Simulation summary

* tetragonal TiV2N [P4/nmm], same cell size and shape as ZrV2N: DFT-PBEsol K_0 135 GPa
* cubic Ba2ScAuO6 [Fm-3m]: MACE-MPA-0 (machine-learned potential) enthalpy of formation -2.18 eV per atom
* orthorhombic Y8C2BiPb3 [Amm2], under biaxial strain of +1.6% in the (001) plane: hybrid DFT (HSE06) theoretical bandgap 0.00 eV
* orthorhombic Fe4Si3Ge3 [C222], under uniaxial strain of -0.75% in the [001] direction: CHGNet 0.3.0+D3(BJ) (machine-learned potential) E_strained − E_unstrained 0.261 meV atom⁻¹, axial stress under uniaxial loading (tensile positive) -0.980 GPa
* cubic MgCd3Po4 [P-43m]: BEEF-vdW softest optical mode frequency at q = 0 (negative if unstable) 25.85 cm-1
* AlNbO4 [Cmcm]: TASK theoretical bandgap 4.51 eV
* monoclinic CoPdNi4 [C2/m], +3% strain along the [100] axis, no transverse cell relaxation: PET-OMat-S (machine-learned potential) E_strained − E_unstrained 8.119 meV atom⁻¹, axial stress under uniaxial loading (tensile positive) 7.240 GPa
* orthorhombic WCu5 [Amm2]: DFT-PBEsol N(E) within ~0.2 eV of E_F 0.533 states/eV per atom
* orthorhombic LaPdInGa2 [Imm2], under biaxial strain of +1.5% in the (100) plane: GAM N(E) within ~0.2 eV of E_F 0.542 states/eV per atom
* NbRh3B [Pm-3m]: PET-MAD-S 1.6 (machine-learned potential) K_0 228 GPa
* IrAgCu2Al4 [P3m1]: MN12-L N(E) within ~0.2 eV of E_F 0.223 states/eV per atom
* tetragonal AgCdSbS4 [I-4]: DFT (r2SCAN) ρ_calc 4.164 g cm⁻³, mean NN distance 2.414 Å, a 6.003 Å, c 10.41 Å, average nearest-neighbor distance at the 4-coordinate Sb site 2.360 Å
* C13H10N4Te5 [C2], +0.75% biaxial strain in the (010) plane: DFT (LDA) theoretical bandgap 1.17 eV
* monoclinic Co2Al3Ni3 [Pm]: PET-OMat-S (machine-learned potential) (remark: without LO-TO splitting) ω_max(Γ) 364 cm-1
* CdHgZn3Se5 [Imm2]: DFT (r2SCAN) hole effective mass m_h* harmonically averaged over directions 0.217 m_0
* 2H-InAs, biaxially strained by +1.6% in the (10-10) plane, cell otherwise fixed: GFN1-xTB (tight binding) E_strained − E_unstrained 5.150 meV atom⁻¹, average in-plane normal stress (+ tensile, − compressive) 1.780 GPa
* orthorhombic TiNi6Al [Pmm2]: PET-OMat-S (machine-learned potential) enthalpy of formation -0.41 eV per atom
* monoclinic Pt5Cu7 [Cm]: DFT (r2SCAN) N(E) within ~0.4 eV of E_F 0.584 states/eV per atom
* triclinic Ba4Cu2Au [P-1], chemically ordered, C2/m: optB88-vdW N(E) within ~0.4 eV of E_F 0.667 states/eV per atom
* LaPd2 [Fd-3m]: TPSS enthalpy of formation -0.77 eV per atom
* trigonal Sr3Al3Si2SbO14 [P321]: DFT (r2SCAN) electron effective mass 0.49 m_0
* rhombohedral Ba2MgN6C6O6 [R-3]: DFT-PBEsol mean atomic volume 11.2 Å3/atom [measured: volume 11.37 Å³/atom (153 K, diffraction)]
* tetragonal BaCuPS4 [I-4]: hybrid DFT (HSE06) a 6.804 Å, c 8.089 Å, ρ_calc 3.194 g cm⁻³, mean NN distance 2.239 Å, minimum distance from S to its nearest neighbors 2.049 Å, longest S–X distance (X = first-shell neighbor) 2.316 Å
* monoclinic BaCaV2O7 [C2]: DFT (r2SCAN) K_0 66 GPa
* orthorhombic MgBe3SeTe3 [Amm2]: hybrid DFT (HSE06) theoretical E_g (direct) 2.247 eV
* K2Li2TiSe4 [C222]: DFT (r2SCAN) threshold energy for strong absorption (10 per micrometer) 2.748 eV, 589 nm reflectivity 18.31 %, real refractive index (589 nm) 2.496, imaginary refractive index (589 nm) 0.013, real refractive index (193 nm) 2.121, imaginary refractive index (193 nm) 0.843
* orthorhombic Hf2TaNiSi4 [Pmm2]: PBEsol+DMFT largest long-lived d-shell local moment in the paramagnetic state 0.033 Bohr magnetons, largest instantaneous d-electron local moment 0.965 Bohr magnetons, effective mass enhancement 1.017
* tetragonal Ti2Ir2Zn [P4/mbm]: DFT (LDA) N(E) within ~0.2 eV of E_F 0.750 states/eV per atom
* Ag2CuIn3 [P3m1]: DFT (r2SCAN) a 3.212 Å, c 13.52 Å, ρ_calc 8.575 g cm⁻³, mean NN distance 2.822 Å
* Cs3Cu2I [P4/mmm]: DFT (r2SCAN) elastic stiffness coefficient c44 1.73 GPa, Poisson's ratio (Voigt–Reuss–Hill average) 0.291, longitudinal sound speed in the polycrystalline material 1.948 km s⁻¹, polycrystalline transverse sound velocity 1.058 km s⁻¹, Debye temperature (elastic) 99.85 K
* BaCdBiF [P4/nmm]: DFT (r2SCAN) mean atomic volume 26.9 Å3/atom
* SnTe [Pnma], +0.5% uniaxial strain along [010]: r2SCAN+rVV10 E_strained − E_unstrained 0.092 meV atom⁻¹, axial stress under uniaxial loading (tensile positive) 0.176 GPa